Computed values

GW (G₀W₀@PBE) run on α-cesium lead bromide finished: theoretical energy band gap = 2.73 eV
PBE+rVV10L run on W2S3Se in P2_1/m, No. 11 finished: theoretical energy band gap = 0.81 eV
DFT (PBEsol) run on ScAl2P3 in P-6m2, No. 187 finished: theoretical energy band gap = 0.00 eV
HSE06@PBE run on BiAsSe2Te, two-dimensional (2D) nanosheet finished: theoretical energy band gap = 1.40 eV
RPBE run on 3C-aluminum nitride, [001] axis strained by +2%, remaining dimensions unchanged finished: theoretical energy band gap = 3.27 eV [expt.: unstrained AlN (zinc blende, F-43m): band gap = 5.34 eV (indirect)]
DFT (PBEsol) run on MgZn3O4 in C2/m finished: theoretical energy band gap = 1.82 eV [expt.: MgZn3O4 (alloy, P63mc): band gap = 3.83 eV (film, optical absorption)]
HSE06@PBE run on Ge2Bi2Te5 in Cm, -2.4% biaxial strain in the (001) plane (remark: doubtful: the k-points may have missed a band edge, or a crossing of bands) finished: theoretical energy band gap = 0.50 eV
HSE06@PBE run on Zn4SnGeSi2N8 in P1, No. 1, -1% (001) biaxial strain finished: theoretical energy band gap = 3.37 eV
DFT (PBE) run on In8AsPSb6 in Imm2, No. 44 finished: theoretical energy band gap = 0.00 eV
GW (G₀W₀@PBE) run on Al2PAs in R3m, No. 160 finished: theoretical energy band gap = 2.08 eV
r2SCAN meta-GGA run on ScGe2SbTe5 in P3m1, No. 156 finished: theoretical energy band gap = 0.35 eV
DFT (PBE) run on spinel Lu2CdSe4, +1.5% (110) biaxial strain, out-of-plane dimension fixed finished: theoretical energy band gap = 0.59 eV
DFT-LDA run on B27 titanium monosilicide, under 7.5 GPa finished: theoretical energy band gap = 0.00 eV [expt.: TiSi (Pnma) at ambient pressure: band gap = 0 eV (metallic, no gap)]
vdW-DF2 run on ScIn2AlO6 in R3, +2.4% biaxial strain in the (0001) plane finished: theoretical energy band gap = 2.69 eV
PBE0@PBE run on Sn3S5Se in P3m1, +2% uniaxial strain along [11-20], other dimensions held finished: theoretical energy band gap = 2.09 eV
DFT-LDA run on Ca122 (CaFe2As2) in I4/mmm, No. 139, lattice parameters set to BaFe2As2 values finished: theoretical energy band gap = 0.00 eV